Simulation summary

Task: estimate the HSE result for BaCeO3 [Pnma].
Answer: heat of formation -3.20 eV per atom
Measurements on it find a formation enthalpy of -3.4959 eV/atom (298.15 K, calorimetry).

Task: estimate the r²SCAN result for InGeO [Fm3̄m].
Answer: heat of formation -0.63 eV per atom

Task: estimate the r²SCAN result for the (101) facet of Co₇Ge₃ [C2/m].
Answer: work function Φ 4.67 eV

Task: estimate the r²SCAN result for Nb₈Ge [Fmmm].
Answer: net magnetization 0.00 Bohr magnetons per atom

Q: What does r²SCAN give for W₃Co₂Al [P2]?
A: The volume is 13.6 Å³ per atom.

Q: What does diffusion Monte Carlo on cohesion (with LDA's fixed nodes, against r2SCAN) give for BeSi(AsO₄)₂ [P4̄]?
A: The ΔE_coh (DMC − DFT) is 0.06 eV per atom.

Task: estimate the r²SCAN result for NaYbSiO₄ [Pnma].
Answer: crystal density 5.38 g/cm3, E_compound − E_competing phases -34 meV per atom and cohesive energy 5.78 eV per atom

Q: What does r²SCAN give for Mn₂BiAs [Pnma]?
A: The heat of formation is -0.19 eV per atom.

Task: estimate the r2SCAN+U result for CuZnNiO₃ [Cm].
Answer: crystal density 6.24 g/cm3, E_compound − E_competing phases 82 meV per atom and density of states at the Fermi level 0.17 per eV per atom

Task: estimate the r2SCAN+rVV10 result for Nb₂Te₅ [C2/m].
Answer: calculated band gap 0.00 eV

Task: estimate the r2SCAN+rVV10 result for LiCu₁₀Ta₄Ni₂S₁₆ [P4̄m2] (remark: the magnetic order is undecided).
Answer: largest local moment 0.43 μ_B, saturation magnetisation μ_0M_s 0.02 T, magnitude of the spin polarisation of the Fermi-level density of states 100 % and lowest energy among non-FM spin configurations, referenced to FM 0.0 meV per magnetic atom

Task: estimate the r²SCAN result for TlTe₂ [R3̄m].
Answer: calculated band gap 0.00 eV

Task: estimate the r²SCAN result for Ru₃O₄ [C2/m].
Answer: crystal density 7.26 g/cm3 and cohesive energy 5.07 eV per atom

Task: estimate the r2SCAN+rVV10 result for MgTe [P6₄22].
Answer: volume 29.7 Å³ per atom
Experimentally, MgTe (P63mc) has a volume of 32.42 Å³/atom (diffraction).

Task: estimate the r2SCAN+rVV10 result for SrAg₂F₄ [I4/mmm].
Answer: volume 14.3 Å³ per atom

Task: estimate the r²SCAN result for Sc₃AlCrN₅ [P3m1].
Answer: heat of formation -1.64 eV per atom

Q: What does HSE give for MgMo₃Co₄Ge₄ [P4̄3m]?
A: The calculated direct gap E_g^dir is 1.06 eV.

Task: estimate the r2SCAN+U result for Mg₂Rh₂O₅ [Pbam] (no spin).
Answer: volume 10.0 Å³ per atom

Task: estimate the PBEsol+DMFT at 600 K with a fixed double counting result for Cr₅Al₂Si [I4/mcm] (double counting: fixed, bands: pbesol, kelvin: 600).
Answer: magnetic-ion contribution to the states at the poorer edge of the DMFT gap (0 if there is no gap or a wide band sets it) 0.00 %

Q: What does r²SCAN give for Mn3MoN4 [P-43m]?
A: The crystal density is 5.37 g/cm3, the E_compound − E_competing phases is 29 meV per atom and the cohesive energy is 4.90 eV per atom.

Task: estimate the r²SCAN result for MnRuCu₃As [P2₁/m].
Answer: largest local moment 4.02 μ_B, saturation magnetisation μ_0M_s 0.00 T, magnitude of the spin polarisation of the Fermi-level density of states 0.00 % and lowest energy among non-FM spin configurations, referenced to FM -32 meV per magnetic atom

Q: What does r2SCAN+rVV10 give for Cu₂Ge₂MoTe₅ [P1̄]?
A: The calculated band gap is 0.00 eV.

Q: What does r²SCAN give for Hf₁₁N₁₂ [R3̄m]?
A: The net magnetization is 0.00 Bohr magnetons per atom.

Task: estimate the r2SCAN+rVV10 result for RuSF2 [P21/m].
Answer: crystal density 4.99 g/cm3, E_compound − E_competing phases 168 meV per atom, cohesive energy 4.21 eV per atom and density of states at the Fermi level 0.50 per eV per atom

Q: What does r²SCAN give for the (211) surface of SrCe2Se4 [I-42d] (remark: may be polar)?
A: The surface formation energy is 0.64 J/m².

Task: estimate the r²SCAN result for BaMoS₃ [P2₁/m].
Answer: crystal density 4.20 g/cm3

Task: estimate the HSE result for KC₁₂(PF₆) [P1̄].
Answer: calculated band gap 0.00 eV

Q: What does r²SCAN give for YV5Co3 [Pmma]?
A: The largest local moment is 1.73 μ_B, the saturation magnetisation μ_0M_s is 0.18 T, the magnitude of the spin polarisation of the Fermi-level density of states is 18 % and the lowest energy among non-FM spin configurations, referenced to FM is -7 meV per magnetic atom.

Task: estimate the r2SCAN+U+rVV10 result for Bi₂CoGaO₆ [P2₁/c] (no spin).
Answer: heat of formation -1.48 eV per atom

Task: estimate the r²SCAN result for ZnW₂O₅ [R3m].
Answer: crystal density 9.47 g/cm3, E_compound − E_competing phases 41 meV per atom, cohesive energy 5.92 eV per atom and density of states at the Fermi level 0.12 per eV per atom

Q: What does r²SCAN give for CuHfF₂ [I4̄]?
A: The volume is 13.1 Å³ per atom.

Task: estimate the HSE06 fit to orders result for Cu3ZnFe8O16 [P1] (transition: Curie).
Answer: mean-field T_C from exchange constants fitted to HSE06 energies of magnetic configurations 808 K, Curie-Weiss temperature from HSE06 energy mapping -700 K, width of the magnon spectrum from mapping HSE06 energies of magnetic orders onto a spin model 118 meV and spin-wave stiffness D from HSE06 energy mapping 510 meV Å²